Calculated properties

formula & space group & system & method & volume [Å³ per atom] & measured \\
\hline
CsSbTeO$_{6}$ & Imma, no. 74 & - & r2SCAN+rVV10 & 14.8 & - \\
HfFe & Pm-3m, no. 221 & - & DFT-r2SCAN & 15.4 & - \\
AlB2-type calcium disilicide & P6/mmm, no. 191 & - & DFT-r2SCAN & 20.4 & CaSi2 (P-3m1): volume = 22.25 Å³/atom (diffraction) \\
InAl$_{3}$As$_{4}$ & P-43m, no. 215 & - & r2SCAN+rVV10 & 23.9 & - \\
MgTaRu2 & Fm-3m & - & DFT-r2SCAN & 15.0 & - \\
Mn5Si3-type pentaniobium trisilicide & - & spin-paired calculation & DFT-r2SCAN & 16.2 & Nb5Si3 (I4/mcm): volume = 16.03 Å³/atom (diffraction) \\
AgMo$_{6}$Se$_{8}$ Chevrel phase & - & - & DFT-r2SCAN & 21.0 & - \\
Cu$_{2}$MgZrSe$_{4}$ & I-42m, no. 121 & - & r2SCAN+rVV10 & 23.7 & - \\
MgAuGa & P-62m & - & r2SCAN+rVV10 & 17.4 & volume = 17.62 Å³/atom (296 K, diffraction) \\
Ti$_{2}$Ru & I4/mmm, no. 139 & - & DFT-r2SCAN & 15.2 & - \\
NbB & Fm-3m & no spin & DFT-r2SCAN & 12.2 & NbB (Cmcm): volume = 11.39 Å³/atom (diffraction) \\
Zr$_{2}$N & P-3m1, no. 164 & - & DFT-r2SCAN & 16.4 & - \\
MnCo5Ga4 & P4/mmm & - & DFT-r2SCAN & 11.7 & - \\
Sb$_{2}$AsSe & R-3m, no. 166 & - & r2SCAN+rVV10 & 25.1 & - \\
ZnZrB$_{4}$C$_{16}$N$_{16}$ & P-3m1, no. 164 & - & r2SCAN+rVV10 & 15.2 & - \\
Nb2BeSi & P21/m & - & DFT-r2SCAN & 14.2 & - \\
Mg3Pd3Au2 & Pbam & - & DFT-r2SCAN & 16.0 & - \\
Na$_{3}$Ba$_{7}$Ir$_{2}$ & Cmmm, no. 65 & - & DFT-r2SCAN & 48.9 & - \\
Ra$_{2}$Ta$_{2}$O$_{7}$ & Cmcm, no. 63 & - & DFT-HSE06 & 15.3 & - \\
ScIn$_{2}$ & Cmmm, no. 65 & - & DFT-r2SCAN & 22.6 & - \\
Ba5BeIr4O18 & P1 & - & DFT-r2SCAN & 15.3 & - \\
K2Te2O5 & P21/c & - & DFT-r2SCAN & 17.9 & - \\
Ag$_{2}$CdSiTeS$_{3}$ & Cm, no. 8 & - & DFT-r2SCAN & 24.2 & - \\
Sr$_{4}$Hf$_{3}$TiO$_{12}$ & P-1, no. 2 & - & DFT-r2SCAN & 13.2 & - \\
Ra$_{3}$V$_{4}$O$_{13}$ & C2/c, no. 15 & - & DFT-r2SCAN & 17.7 & - \\
MnGe$_{2}$O$_{6}$ & P4$_{2}$/mnm, no. 136 & - & r2SCAN+U & 9.3 & - \\
Cu2Ge3O8 & C2/m & - & r2SCAN+U & 10.3 & - \\
Sr$_{16}$Al$_{24}$CO$_{48}$Se$_{3}$ & F-43m, no. 216 & - & DFT-r2SCAN & 17.4 & - \\
Bi3FeO6 & Cmc21 & - & DFT-r2SCAN & 15.3 & - \\
AgZn2AlTe4 & I-42m & - & DFT-r2SCAN & 29.7 & - \\
Tb$_{2}$SeS & R3m, no. 160 & - & DFT-r2SCAN & 22.8 & - \\
Y$_{4}$AlSe$_{3}$ & Pm-3m, no. 221 & - & DFT-r2SCAN & 24.8 & - \\